{"formula": "Ge2 O6 Sn1 Ti1", "sg": "#99", "xc": "DFT-PBEsol", "lowest Γ-point phonon frequency excluding acoustic modes (imaginary reported as negative) [cm-1]": -169.3, "mean clamped-ion dielectric constant": 6.238, "isotropically averaged refractive index n(λ → ∞)": 2.498, "linear birefringence (e-ray index minus o-ray index)": -0.093}
{"formula": "Mo1 Re1 S2 Se2", "sg": "#156", "xc": "DFT-r2SCAN", "DOS within ~0.2 eV of EF [states/eV per atom]": 0.607}
{"formula": "Si1 Te6 Ti2", "sg": "#12", "case": "+2% equibiaxial strain in (001)", "xc": "DFT (LDA)", "calculated Eg [eV]": 0.00}
{"formula": "C2 Hf1 Mo1 O8", "sg": "#119", "case": "pressurized to 1.5 GPa", "xc": "DFT-PBEsol", "volume [Å³ per atom]": 9.0}
{"formula": "O2 Zr1", "sg": "#137", "xc": "DFT-r2SCAN", "remark": "doubtful", "mh* (harmonic average over directions) [m_0]": 1.504}
{"formula": "Hg1 S2 Zn1", "sg": "#156", "xc": "MACE-MPA-0 (machine-learned potential)", "G_Hill [GPa]": 20.85, "VRH-averaged elastic modulus E [GPa]": 55.72, "C11 [GPa]": 81.94, "C12 [GPa]": 44.49, "C13 [GPa]": 37.29, "C33 [GPa]": 110.3}
{"formula": "LaPt2GeGa", "sg": "Pmm2", "case": "on the lattice of LaPt2GeSi", "xc": "DFT-PBEsol", "calculated Eg [eV]": 0.00}
{"formula": "Al2 O6 Ti1 Y1", "sg": "#146", "xc": "LAK", "maximum local spin moment [μB]": 0.814}
{"formula": "wurtzite GaP", "case": "+0.75% equibiaxial strain in (0001)", "xc": "GW (G0W0 from PBEsol)", "calculated minimum vertical band gap [eV]": 1.854, "observed": "GaP (P63mc): band gap = 2.19 eV (nanostructure, film, 10 K, photoluminescence excitation)"}
{"formula": "Al1 Ga2 N3", "sg": "#186", "xc": "PET-OMAD-S+D3(BJ) (machine-learned potential)", "volume [Å³ per atom]": 10.9}
{"formula": "L12 LuAl3", "sg": "#221", "case": "+2% equibiaxial strain in (001)", "xc": "WC", "remark": "doubtful", "mean Fermi velocity ⟨vF⟩ [10⁵ m/s]": 6.942}
{"formula": "In1 N5 Sc4", "sg": "#87", "xc": "r2SCAN+D3(BJ)-ATM", "mh* (harmonic average over directions) [m_0]": 0.460, "G_Hill [GPa]": 149.5, "VRH-averaged elastic modulus E [GPa]": 362.7, "C11 [GPa]": 393.0, "C12 [GPa]": 114.1}
{"formula": "Mo3 S8 V1", "sg": "#44", "case": "uniaxial [001] strain of +1.5%", "xc": "r2SCAN+rVV10", "calculated Eg [eV]": 0.00}
{"formula": "Ga1 In1 Pt4", "sg": "#187", "xc": "MACE-MPA-0 (machine-learned potential)", "remark": "without LO-TO splitting", "ω_max(Γ) [cm-1]": 207}
{"formula": "Ba2 La1 S6 Ta1", "sg": "#225", "case": "pressurized to 4 GPa", "xc": "PBE0@PBE", "calculated Eg [eV]": 2.16}
{"formula": "NbWAl6", "sg": "P4/mmm", "xc": "DFT-r2SCAN", "volume [Å³ per atom]": 15.3}
{"formula": "As1 Ca4 K1 O3", "sg": "#187", "xc": "MACE-MPA-0 (machine-learned potential)", "remark": "without LO-TO splitting", "ω_max(Γ) [cm-1]": 470}
{"formula": "InGa", "sg": "Aem2", "xc": "DFT-PBE", "DOS within ~0.2 eV of EF [states/eV per atom]": 0.251}
{"formula": "Ca1 Fe1 Nb1 O6 Sr1", "sg": "#216", "xc": "LAK", "remark": "not the ground state", "calculated Eg [eV]": 1.28}
{"formula": "Cd4 Hg3 Se1 Te6", "sg": "#8", "xc": "PET-MAD-S 1.6 (machine-learned potential)", "remark": "without LO-TO splitting", "ω_max(Γ) [cm-1]": 167}
{"formula": "Al2 Ge4 O11", "sg": "#2", "case": "uniaxial [010] strain of -1%", "xc": "r2SCAN+D3(BJ)", "mh* (harmonic average over directions) [m_0]": 3.212, "E(ε) − E(0) [meV per atom]": 0.493, "applied uniaxial stress (σ > 0 for tension) [GPa]": -1.020}
{"formula": "Ta2Mo2O11", "sg": "R-3m", "case": "+1.5% uniaxial strain along [11-20]", "xc": "PBE+D3(BJ)", "volume [Å³ per atom]": 15.7}
{"formula": "Ca4 O9 Sc1 V2", "sg": "#42", "xc": "PBE+U", "volume [Å³ per atom]": 12.8}
{"formula": "O5 Ta1 V1", "sg": "#11", "case": "uniaxial [100] strain of +1%", "xc": "DFT-PBE", "CBM effective mass [m_0]": 2.35}
{"formula": "Ba2 O6 Ti1 Zr1", "sg": "#38", "xc": "DFT-HSE06", "calculated Eg [eV]": 4.25, "observed": "Ba2 O6 Ti1 Zr1 (alloy, Pm-3m): band gap = 3.3 eV (diffuse reflectance)"}
{"formula": "spinel CdAl2O4", "sg": "#227", "case": "uniaxial [001] strain of +0.8%", "xc": "MACE-MPA-0 (machine-learned potential)", "volume [Å³ per atom]": 10.8}
{"formula": "Fe1 Ni1", "sg": "#12", "case": "uniaxial [010] strain of -3%", "xc": "PW91", "net spin moment [μB per atom]": 1.56, "observed": "unstrained Fe0.5Ni0.5 (alloy, Fm-3m): saturation moment per atom = 1.65 μB (magnetisation)"}
{"formula": "Ge2 Ir1 Ru1", "sg": "#26", "xc": "PET-OMAD-S (machine-learned potential)", "lowest Γ-point phonon frequency excluding acoustic modes (imaginary reported as negative) [cm-1]": 84.73}
{"formula": "MnSnSe3", "sg": "R3", "case": "spins alternating (0001) planes", "xc": "DFT-r2SCAN", "net spin moment [μB per atom]": 0.16}
{"formula": "Ga2 Y1", "sg": "#191", "case": "ε = +3% along [0001], all other strain components zero", "xc": "MACE-MPA-0 (machine-learned potential)", "remark": "without LO-TO splitting", "ω_max(Γ) [cm-1]": 254}
{"formula": "Mo3 N4 W1", "sg": "#186", "xc": "DFT-PBE", "length of lattice vector a [Å]": 5.750, "c-axis length [Å]": 5.688, "D_calc [g/cm^3]": 10.76, "mean NN distance [Å]": 2.152}
{"formula": "O6 Si2 Zr1", "sg": "#21", "case": "+1.5% equibiaxial strain in (010)", "xc": "rigid-ion Morse (force field)", "volume [Å³ per atom]": 17.9}